First-principles data

| formula | symmetry | case | theory | remark | computed energy band gap [eV] | measured |
|---|---|---|---|---|---|---|
| Pb9Ti5O28 | P-1 | - | HSE06 with spin-orbit coupling | - | 2.33 | - |
| In1 Na1 Se2 | I4<sub>1</sub>/amd | - | r²SCAN+rVV10 | - | 1.22 | - |
| In2 Mg2 Ru1 | Pn-3m | - | DFT-r2SCAN | - | 0.55 | - |
| Ga1 Gd1 O2 | R-3m | - | DFT-r2SCAN | - | 0.00 | - |
| BaCa2MnPHF4 | R-3m | - | DFT-HSE06 | - | 1.55 | - |
| O7 Ru1 Ta2 | P2<sub>1</sub>/c | - | r²SCAN+rVV10 | - | 0.08 | - |
| GeTcO4 | Cmmm | - | DFT-HSE06 | - | 2.65 | - |
| PtVSbS6 | C2/m | - | r²SCAN+rVV10 | - | 0.00 | - |
| Ca3 O5 Ti1 | P6<sub>3</sub>/mmc | - | DFT-r2SCAN | - | 1.14 | - |
| B4 Mg1 N4 O1 | P3m1 | - | DFT-HSE06 | - | 5.50 | - |
| Cd2 Ge1 Te4 | I-4 | - | HSE06+D3 | - | 1.34 | - |
| B8 Ca15 | P-62m | NSP calculation | DFT-r2SCAN | - | 0.00 | - |
| Mn1 N2 Sc1 | P3m1 | - | DFT-r2SCAN | - | 0.00 | - |
| Ga2 S6 Si1 Zn1 | P6<sub>3</sub>/mcm | - | r²SCAN+rVV10 | - | 0.21 | - |
| ZrO(NO3)2 | Pna21 | - | r²SCAN+rVV10 | - | 4.03 | - |
| Fe6 Ta1 Zr2 | P-3m1 | - | DFT-r2SCAN | - | 0.00 | - |
| O5 Ta1 Y2 | Immm | - | DFT-r2SCAN | - | 0.00 | - |
| As1 B2 P1 | I-42d | - | r²SCAN+rVV10 | - | 1.33 | - |
| Ca1 Mo3 P1 | I4/mmm | - | DFT-r2SCAN | - | 0.00 | - |
| Hg2 Mg10 Pb7 Sr2 | I4mm | - | DFT-r2SCAN | - | 0.00 | - |
| Pa5 S1 Se4 | R-3m | NSP calculation | DFT-r2SCAN | - | 0.00 | - |
| Ca1 P2 Si1 | I-42d | - | DFT-HSE06 | - | 2.06 | - |
| Ba1 Mn2 Sb2 | I4/mmm | - | DFT-HSE06 | - | 0.84 | band gap 0.41 eV (tetragonal ThCr2Si2-type, four-probe electrical resistivity) |
| Br2 Cl4 Cs2 Er1 In1 | P4/mnc | - | DFT-HSE06 | 4f levels left out | 4.16 | - |
| Ni3VO5 | P-1 | - | r²SCAN+U | - | 1.63 | - |
| Al12 O17 | P6<sub>3</sub>/mmc | - | DFT-HSE06 | - | 4.47 | - |
| Ge3 N4 | I-43d | - | DFT-HSE06 | - | 3.42 | - |
| O18 S6 | P-1 | - | r²SCAN+D4 | - | 6.13 | - |
| Cr3 Ni1 O6 | P-1 | - | r²SCAN+U | - | 0.08 | - |
| Cs2 Na1 O6 Os1 | P1 | - | DFT-HSE06 | - | 2.84 | - |
| In2 Se3 | Cc | - | r²SCAN+rVV10 | - | 1.00 | In2 Se3 (α): band gap 1.2 eV |
| Mn3 Ni2 Y1 | P6/mmm | - | DFT-r2SCAN | - | 0.00 | - |